Simulation summary

Within r2SCAN, the (010) surface of silver zinc fluoride Ag3Zn2F8 [C2/m] (slab thickness = 9.6 Å) is found to have a calculated VBM–CBM gap of 0.00 eV.
Within r2SCAN, the (100) surface of TaRhCoZn intermetallic [I-4m2] (slab thickness = 8.0 Å) is found to have a calculated VBM–CBM gap of 0.00 eV.
Sc substituting for Ta in θ-tantalum nitride (1 out of 18) was studied in SevenNet-l3i5 (machine-learned potential), where its ΔE_sub equals -0.99 eV.
Within HSE06, Ag10Au2AlSn3 [Pmm2] (close pair) (remark: doubtful: it includes the strain energy of another functional's geometry) is found to have a defect–defect interaction energy (negative if attractive) of 0.110 eV.
A neutral vacant C site (site 3 of 3) in Ti6C5O [C2/m] (cell size N_atoms = 36) was studied in r2SCAN, where its N(E) within ~0.4 eV of E_F equals 0.263 states/eV per atom.
The (100) surface of potassium gold telluride KAuTe2 [P4/mbm] (slab thickness = 16.1 Å) was studied in SCAN+rVV10, where its calculated direct band gap equals 1.192 eV.
Within MVS, a neutral N-on-P antisite (site 1 of 2) in In2Al2NP3 [Pmm2] (32-atom cell) is found to have a calculated largest eigenvalue gap in the neighborhood of the Fermi level of 0.718 eV and a calculated energy gap between occupied and unoccupied states of 0.718 eV.
HfTi3Mo2C4N2 [C2] was studied in MACE-MPA-0 (machine-learned potential), where its formation energy per atom equals -0.91 eV atom⁻¹.
PbSnSSe(010) [P21/m] (slab thickness = 8.4 Å) was studied in PBEsol, where its ionization potential equals 4.66 eV.
The (100) surface of Pd5Zn2Al intermetallic [I4/mmm] (slab thickness = 6.0 Å) was studied in r2SCAN, where its surface energy γ equals 1.55 J/m².
A neutral Si vacancy (site 6 of 7) in SnSi7C2 [Cm] (30-atom cell) was studied in PBEsol, where its N(E) within ~0.4 eV of E_F equals 0.107 states/eV per atom.
Within SevenNet-0 (machine-learned potential), the tin lead oxide Sn3Pb3O8 [Pm] (remark: doubtful: it relaxed to a cell whose proportions differ from the given one's by over 8%) is found to have a volume of 17.5 Å3/atom.
Within r2SCAN, Nb3In intermetallic [P4/mmm] is found to have a volume of 18.8 Å3/atom. When Nb3In (Pm-3n) is measured, the volume is 18.64 Å³/atom (diffraction).
Sr3Ni3Ga4 [R3m] was studied in PBEsol, where its incompressibility equals 66 GPa.
Cd substituting for Sc in wolframite-type ScTaO4 [P2/c] (1 in 4) was studied in r2SCAN, where its ΔE_sub equals 8.66 eV.
A slab cut parallel to the (100) plane of K2CdSiTe4 (about 13 Å thick, orientation given in the ordered crystal's axes, with sulfur in place of the outermost tellurium) was studied in r2SCAN, where its electron affinity (EA) equals 3.37 eV.